According to DFT-HSE06, neutral Te_i in ordered ZnS0.125Se0.125Te0.75 [Pmm2] (supercell size: 32 atoms) has a theoretical largest gap near EF of 2.177 eV and a theoretical energy separation between the highest filled and lowest empty states of 2.177 eV.
According to SCAN+rVV10, neutral Si_Ge in ordered Si0.5Ge0.25Sn0.25 [I2_12_12_1] (supercell size: 32 atoms) has a theoretical largest gap near EF of 0.407 eV and a theoretical energy separation between the highest filled and lowest empty states of 0.407 eV.
According to DSH, neutral V_S (next to 2 Cd and 2 Zn) in ordered Cd0.25Zn0.75S0.5Te0.5 [Pm] (supercell size: 32 atoms) has a theoretical largest gap near EF of 1.872 eV and a theoretical energy separation between the highest filled and lowest empty states of 1.872 eV.
According to DFT-PBEsol, neutral Cs_i in CsCaN3O6 [R3] (supercell size: 44 atoms) has a theoretical largest gap near EF of 2.238 eV and a theoretical energy separation between the highest filled and lowest empty states of 0.000 eV.
According to DFT-HSE06, neutral V_Na (site 2 of 2) in Na2MnSiO4 [Pc] (supercell size: 32 atoms) has a theoretical largest gap near EF of 3.115 eV, a theoretical energy separation between the highest filled and lowest empty states of 0.145 eV, a M_tot per cell of 19 μ_B and a highest spin magnetic moment among all atomic sites of 4.205 μ_B.
At the DD-RSH-CAM level, neutral Se_Te in ordered CaSe0.5Te0.5 [P4/mmm] (supercell size: 32 atoms) shows a theoretical largest gap near EF of 3.120 eV and a theoretical energy separation between the highest filled and lowest empty states of 3.120 eV.
According to r²SCANh, wolframite-type NiWO4 (remark: not the ground state) has a theoretical largest gap near EF of 3.079 eV, a theoretical energy separation between the highest filled and lowest empty states of 3.079 eV and a highest spin magnetic moment among all atomic sites of 1.733 μ_B. Experimentally, it has a band gap of 2.97 eV (wolframite) and an ordered moment of 2.25 μB (for Ni, by neutron diffraction, on a single crystal).
At the rSCAN level, Ni2GeO4 [Fd-3m] shows a theoretical largest gap near EF of 2.117 eV and a theoretical energy separation between the highest filled and lowest empty states of 2.117 eV.
According to DFT-r2SCAN, Sb_Pb in PbTi3O7 [P2_1/m] (sublattice concentration 1/4) has a theoretical largest gap near EF of 2.461 eV and a theoretical energy separation between the highest filled and lowest empty states of 0.000 eV.
At the DFT-HSE06 level, SrPb2O2Cl2 [C2/m] shows a theoretical largest gap near EF of 3.378 eV and a theoretical energy separation between the highest filled and lowest empty states of 3.378 eV.
At the r²SCANh level, neutral V_Cl (2-fold site) in GeFCl [P1] (supercell size: 36 atoms) (remark: doubtful) shows a theoretical largest gap near EF of 1.864 eV.
According to r²SCANh, ordered Ga0.75Al0.25Sb [Pm] has a theoretical largest gap near EF of 0.908 eV and a theoretical energy separation between the highest filled and lowest empty states of 0.908 eV.
At the DD-RSH-CAM level, Sb substituting for Te (site 3 of 5) in W4Se3Te5 [P3m1] (1 in 15) (remark: doubtful) shows a theoretical largest gap near EF of 0.822 eV, a M_tot per cell of 0.500 μ_B and a highest spin magnetic moment among all atomic sites of 0.095 μ_B.
At the DFT-PBEsol level, Si_Mg (site 2 of 2) in β-MgMoO4 (sublattice concentration 1/4) shows a theoretical largest gap near EF of 2.954 eV and a theoretical energy separation between the highest filled and lowest empty states of 0.000 eV. Measurements on MgMoO4 (C2/m) find an optical gap of 4.97 eV (the energy at which the edge's Urbach tails converge, from 100 to 500 K, by optical absorption, on a single crystal).
At the DFT-HSE06 level, α-PbO2 [Pbcn] shows a theoretical largest gap near EF of 0.213 eV and a theoretical energy separation between the highest filled and lowest empty states of 0.213 eV. When PbO2 (β, P42/mnm) is measured, the optical gap is 1.7 eV.
According to PBE0, Rh_Mg in antifluorite Mg2Ge [Fm-3m] (x_Rh = 3.12%) (remark: doubtful: the k-mesh, or the interpolation on it, may be too coarse) has a theoretical largest gap near EF of 0.791 eV, a theoretical energy separation between the highest filled and lowest empty states of 0.791 eV, a M_tot per cell of 3 μ_B and a highest spin magnetic moment among all atomic sites of 0.307 μ_B. When undoped Mg2Ge (antifluorite, Fm-3m) is measured, the band gap is 0.54 eV (298 K).